Simulation summary

Formula, Space group, System, expt., Theory, Remark, Result
RuCu₂Al₆, P3̄m1, -, -, r2SCAN meta-GGA, -, lattice parameter a 4.040 angstrom; cell length c 10.24 angstrom
Pd₂CuSn₄, C2/m, -, -, r2SCAN meta-GGA, "doubtful: the k-mesh, or the interpolation on it, may be too coarse", lattice parameter a 7.434 angstrom; lattice parameter b 4.308 angstrom
pentavanadium octasulfide, C2/m, "P_V center (site 1 of 3), dopant: P, 20%", -, r2SCAN meta-GGA, doubtful, lattice parameter a 11.54 angstrom; lattice parameter b 6.912 angstrom; ΔV_atom/V_atom 5.957 %
BaMgBiF, P4/nmm, -, "a = 4.636, c = 9.86 Å (LaOAgS-type (1111) tetragonal, 293 K, powder XRD)", HSE06 hybrid DFT, -, lattice parameter a 4.655 angstrom; cell length c 9.971 angstrom; ρ_calc 5.989 g/cm3; mean nearest-neighbor separation 2.819 angstrom; shortest interatomic distance d_min 2.693 angstrom
lead palladium oxide, Imma, "Ag_Pd center, 1 out of 8", -, r2SCAN meta-GGA, -, lattice parameter a 5.489 angstrom; lattice parameter b 9.551 angstrom; cell length c 4.711 angstrom; avg. dopant–NN distance (4 neighbors) 2.239 angstrom; ΔV_atom/V_atom 1.390 %
GdZnSn₂, P4/nmm, -, -, DFT (PBEsol), -, lattice parameter a 4.329 angstrom; cell length c 9.674 angstrom; ρ_calc 8.427 g/cm3; mean nearest-neighbor separation 2.943 angstrom; shortest interatomic distance d_min 2.794 angstrom
Mo₂Zn₉Al₃, P3̄m1, -, -, r2SCAN meta-GGA, -, lattice parameter a 5.427 angstrom; cell length c 8.700 angstrom
Cd5ZnTe6, Pm, "Sb substituting for Te (site 5 of 6), 1 in 12", -, r2SCAN meta-GGA, -, lattice parameter a 7.913 angstrom; lattice parameter b 4.571 angstrom; cell length c 11.27 angstrom; avg. dopant–NN distance (4 neighbors) 2.710 angstrom; ΔV_atom/V_atom -0.334 %
CaSi₃, I4/mmm, "Sc_Ca center (17-fold site), 1 out of 16", -, r2SCAN meta-GGA, -, lattice parameter a 7.198 angstrom; cell length c 11.28 angstrom; avg. dopant–NN distance (17 neighbors) 3.303 angstrom; ΔV_atom/V_atom -1.375 %
V₃Ga₂C, P4₁32, -, -, r2SCAN meta-GGA, -, lattice parameter a 6.603 angstrom
HgZn3Se4, Pmn21, "Cd substituting for Zn (site 2 of 2), 16.7% Cd", -, HSE06 hybrid DFT, -, lattice parameter a 8.305 angstrom; lattice parameter b 7.168 angstrom; cell length c 6.796 angstrom; avg. dopant–NN distance (4 neighbors) 2.641 angstrom; ΔV_atom/V_atom 2.843 %
La₃PAs₂, Immm, -, -, r2SCAN meta-GGA, -, lattice parameter a 4.349 angstrom; lattice parameter b 6.155 angstrom; cell length c 13.05 angstrom; ρ_calc 5.678 g/cm3; mean nearest-neighbor separation 3.062 angstrom; shortest interatomic distance d_min 3.045 angstrom